Simulation summary

| crystal | symmetry | system | theory | remark | result | expt. |
|---|---|---|---|---|---|---|
| cubic LiTiRhSn | F-43m, no. 216 | - | GGA-PBEsol | - | effective mass of electrons 0.90 mₑ | - |
| triclinic C<sub>6</sub>H<sub>18</sub>N<sub>8</sub>O<sub>6</sub>S<sub>2</sub> | P-1, no. 2 | - | OFR2 | doubtful: it includes the strain energy of another functional's geometry | E<sub>f</sub> -0.50 eV per atom | - |
| trigonal LiHf<sub>2</sub>Cl<sub>6</sub> | P-31m, no. 162 | at 1 GPa | r²SCAN | - | ΔV/V -2.517 % | - |
| CrMn8 | I4/mmm | - | PET-OMat-S (machine-learned potential) | - | lowest Γ-point phonon frequency excluding acoustic modes (imaginary reported as negative) 135.0 1/cm | - |
| ZnSnAs2 | Cm | - | r²SCAN | - | mass density 5.476 g/cm³; ⟨d<sub>NN</sub>⟩ 2.509 Å; a 7.193 Å; cell parameter along the b axis 4.152 Å; cell length c 7.192 Å; angle β between the conventional lattice vectors a and c 109.5 ° | ZnSnAs2 (I-42d): density 5.53 g/cm³ (298 K, pycnometry) |
| tetragonal CuMo<sub>8</sub> | I4/mmm, no. 139 | - | GGA-PBEsol | - | lowest Γ-point phonon frequency excluding acoustic modes (imaginary reported as negative) 97.03 1/cm | - |
| trigonal WReS<sub>2</sub>Te<sub>2</sub> | P-3m1, no. 164 | - | BEEF-vdW | - | DOS within ~0.4 eV of E<sub>F</sub> 0.390 states/eV per atom | - |
| Lu3AlO6 | Cmc21 | - | GGA-PBEsol | - | atomic volume 12.2 Å^3/atom | - |
| tetragonal Gd<sub>3</sub>S<sub>2</sub>F<sub>4</sub> | I4/mmm, no. 139 | - | r²SCAN | - | total magnetic moment per atom 2.29 μB per atom | - |
| tetragonal Pb<sub>4</sub>CdS<sub>3</sub>Se<sub>2</sub> | I4/mmm, no. 139 | +1.2% uniaxial strain along [001] | PET-OMat-S (machine-learned potential) | - | atomic volume 27.7 Å^3/atom | - |
| monoclinic Ag<sub>3</sub>Bi<sub>2</sub> | C2/m, no. 12 | on the lattice of Ag3In2 | HSE | - | DOS within ~0.2 eV of E<sub>F</sub> 0.354 states/eV per atom | - |
| monoclinic silver carbonate | - | -1% uniaxial strain along [001] | HSE | - | a 3.427 Å; cell parameter along the b axis 9.703 Å; cell length c 4.925 Å; mass density 5.631 g/cm³; ⟨d<sub>NN</sub>⟩ 1.590 Å; minimum distance from Ag to its nearest neighbors 2.202 Å | Ag2CO3 (P21/m): a = 4.852, b = 9.549, c = 3.254 Å (295 K, synchrotron X-ray powder diffraction, on the paper's own axes); unstrained Ag2CO3 (monoclinic, P21/m): density 6.077 g/cm³ (293 K) |